Calculated properties

K2NiF4-type Ca2SiO4 was studied in PBE0, where its lowest q = 0 optical phonon frequency ν_opt (minus sign if imaginary) equals 198.5 1/cm.
Ca2AgGa in P4/mmm was studied in HSE06, where its lowest q = 0 optical phonon frequency ν_opt (minus sign if imaginary) equals 23.45 1/cm.
Ag2SiS3 in Cc, no. 9 (uniaxial [010] strain of -2%) was studied in r²SCAN, where its lowest q = 0 optical phonon frequency ν_opt (minus sign if imaginary) equals 25.17 1/cm, its orientationally averaged electronic relative permittivity εr,∞ equals 6.267 and its long-wavelength refractive index n∞ averaged over polarisation directions equals 2.503.
Ag2CaSnCl6 in R3, no. 146 was studied in r²SCAN, where its lowest q = 0 optical phonon frequency ν_opt (minus sign if imaginary) equals 41.94 1/cm, its orientationally averaged electronic relative permittivity εr,∞ equals 3.696, its long-wavelength refractive index n∞ averaged over polarisation directions equals 1.923 and its Δn (ne − no) equals -0.024.
Ti3Mo3Ge2Si in P-62m, no. 189 (uniaxial [0001] strain of -1%) was studied in PET-MAD-S 1.6 (machine-learned potential), where its lowest q = 0 optical phonon frequency ν_opt (minus sign if imaginary) equals 130.9 1/cm.
Within PBEsol, kesterite Cu2CdGeS4 is found to have a lowest q = 0 optical phonon frequency ν_opt (minus sign if imaginary) of 67.40 1/cm.
Within PET-MAD-S 1.6 (machine-learned potential), Ta2MoN3 in R32 (+1% uniaxial strain along [0001]) is found to have a lowest q = 0 optical phonon frequency ν_opt (minus sign if imaginary) of 181.0 1/cm.
NaSr2AgCl6 in R3, no. 146 was studied in PET-OMAD-S (machine-learned potential), where its lowest q = 0 optical phonon frequency ν_opt (minus sign if imaginary) equals 51.02 1/cm.
NbMnRuIr in F-43m (+1% biaxial strain in the (111) plane, other dimensions held) was studied in PBEsol, where its lowest q = 0 optical phonon frequency ν_opt (minus sign if imaginary) equals 167.9 1/cm.
Within PBEsol, Ga4AlN5 in R3m, no. 160 is found to have a lowest q = 0 optical phonon frequency ν_opt (minus sign if imaginary) of 87.85 1/cm, an orientationally averaged electronic relative permittivity εr,∞ of 5.665, a lattice thermal conductivity (κxx + κyy + κzz)/3 at 300 K of 119.6 W m-1 K-1, a lattice thermal conductivity perpendicular to the c axis at 300 K of 137.4 W m-1 K-1, an average κL at 300 K (isotopically pure) of 135.5 W m-1 K-1 and a long-wavelength refractive index n∞ averaged over polarisation directions of 2.380. Measurements on Al0.2Ga0.8N (alloy, P63mc) find an electronic permittivity of 4.65 (film, along c, infrared reflectance fit).
Within PBEsol, MgLuY in I4mm is found to have a lowest q = 0 optical phonon frequency ν_opt (minus sign if imaginary) of 104.4 1/cm.
Within r²SCAN, Ru3Si in Fm-3m, no. 225 is found to have a lowest q = 0 optical phonon frequency ν_opt (minus sign if imaginary) of 190.9 1/cm.
Sn2HfGeN4 in Cm, no. 8 was studied in r2SCAN+D3(BJ)-ATM, where its lowest q = 0 optical phonon frequency ν_opt (minus sign if imaginary) equals 86.66 1/cm, its orientationally averaged electronic relative permittivity εr,∞ equals 8.704 and its long-wavelength refractive index n∞ averaged over polarisation directions equals 2.950.
Sr2Zn2OSe2F2 in I4/mmm, no. 139 (lattice fixed to that of Ba2Zn2OSe2F2) was studied in PBEsol, where its lowest q = 0 optical phonon frequency ν_opt (minus sign if imaginary) equals -37.47 1/cm, its orientationally averaged electronic relative permittivity εr,∞ equals 5.310, its long-wavelength refractive index n∞ averaged over polarisation directions equals 2.304 and its Δn (ne − no) equals -0.278.
Within HSE06, CuAlSe2 in P4_2/m, no. 84 ((001)-plane biaxial strain: +2.25%) (remark: doubtful: two programs disagree under PBEsol) is found to have a lowest q = 0 optical phonon frequency ν_opt (minus sign if imaginary) of 58.54 1/cm.
Within r²SCAN, Sr4Ti3O10 in I4/mmm (+1% biaxial strain in the (001) plane, other dimensions held) is found to have a lowest q = 0 optical phonon frequency ν_opt (minus sign if imaginary) of -110.8 1/cm, an orientationally averaged electronic relative permittivity εr,∞ of 5.093, a long-wavelength refractive index n∞ averaged over polarisation directions of 2.257 and a Δn (ne − no) of -0.034. Measurements on unstrained Sr4Ti3O10 (I4/mmm) find an electronic permittivity of 4.7 (powder, infrared reflectivity fit).